First-principles data

According to DFT (PBEsol), PbBaZr2O6 (P4/mmm) has a mean atomic volume of 14.4 Å³/atom.

At the DFT (PBEsol) level, orthorhombic Mo2GeSi3 (Amm2) (uniaxial strain ∥ [100]: +0.8%) shows a mean atomic volume of 13.8 Å³/atom.

At the Stillinger-Weber (force field) level, rhombohedral Cd4S2SeTe (R3m) shows a mean atomic volume of 27.6 Å³/atom.

At the SevenNet-0 (machine-learned potential) level, Pb2ZrNbO6 (P4mm) shows a mean atomic volume of 14.6 Å³/atom.

According to DFT (PBE), cubic Pd2Si (Fm-3m) (+1.5% (001) biaxial strain) has a mean atomic volume of 15.8 Å³/atom. Experiment gives unstrained Pd2Si (P-62m) a volume of 13.94 Å³/atom (diffraction).

According to DFT (PBEsol), rhombohedral Ta2MoCo9 (R3m) (+1.6% (0001) biaxial strain) has a mean atomic volume of 11.6 Å³/atom.

At the DFT (PBEsol) level, Ta2W3VC6 (Cm) shows a mean atomic volume of 10.4 Å³/atom.

At the DFT (PBEsol) level, low cristobalite (SiO2) shows a mean atomic volume of 14.8 Å³/atom. In experiments on it, the volume is 14.35 Å³/atom (diffraction).

At the PET-MAD-S 1.6 (machine-learned potential) level, δ′-Ti2N (+2% (100) biaxial strain) shows a mean atomic volume of 12.9 Å³/atom. Experiment gives unstrained Ti2N (I41/amd) a volume of 12.58 Å³/atom (diffraction).

According to RPBE+D3+SOC, tetragonal In2PAs (P-4m2) has a mean atomic volume of 27.7 Å³/atom.

According to EAM (force field), tetragonal FeCo2Ni (P4/mmm) (+1.2% (001) biaxial strain) has a mean atomic volume of 11.2 Å³/atom.

According to r2SCAN meta-GGA, β-Sn3N4 has a mean atomic volume of 16.6 Å³/atom.

At the DFT (PBEsol) level, tetragonal NaO (P4_2/mmc) shows a mean atomic volume of 16.5 Å³/atom. In experiments on NaO (P-62m), the volume is 12.40 Å³/atom (diffraction).

At the DFT-LDA level, tetragonal MgCdO2 (P4/mmm) shows a mean atomic volume of 11.2 Å³/atom.

At the rev-vdW-DF2 level, SnO (Cmce) shows a mean atomic volume of 18.0 Å³/atom. As measured, SnO (P4/nmm) has a volume of 17.48 Å³/atom (diffraction).

At the DFT (PBE) level, tetragonal LuNi9Si4 (I4/mcm) shows a mean atomic volume of 12.2 Å³/atom.

According to SevenNet-l3i5+D3(BJ) (machine-learned potential), rhombohedral InS (R3m) has a mean atomic volume of 26.7 Å³/atom. Experimentally, InS (Pnnm) has a volume of 23.29 Å³/atom (diffraction).

At the DFT (PBE) level, tetragonal NiZnSn4 (I4/mcm) shows a mean atomic volume of 22.0 Å³/atom.

According to revTPSS, tetragonal AlTaO4 (P-4m2) has a mean atomic volume of 9.9 Å³/atom. When AlTaO4 (C2/m) is measured, the volume is 11.73 Å³/atom (diffraction).

At the CHGNet 0.3.0 (machine-learned potential) level, CuPt-ordered In2AsSb (+0.75% (10-10) biaxial strain) shows a mean atomic volume of 32.7 Å³/atom.

At the PET-OMAD-S (machine-learned potential) level, tetragonal Li2PtF6 (P4_2/mnm) (+3% (001) biaxial strain) shows a mean atomic volume of 11.5 Å³/atom. Experiment gives unstrained Li2PtF6 (P42/mnm) a volume of 10.93 Å³/atom (150 K, diffraction).

According to PBE+D3(BJ), trigonal Hf2ZrSSe5 (P3m1) (+1% (0001) biaxial strain) has a mean atomic volume of 24.2 Å³/atom.

According to PET-OMAD-S+D3(BJ) (machine-learned potential), Ba4ZrTiSn2O12 (I4/mmm) (+2% biaxial strain in the (100) plane) has a mean atomic volume of 13.9 Å³/atom.

According to DFT (PBE), rhombohedral Ru2IrNiAl4 (R-3m) has a mean atomic volume of 13.2 Å³/atom.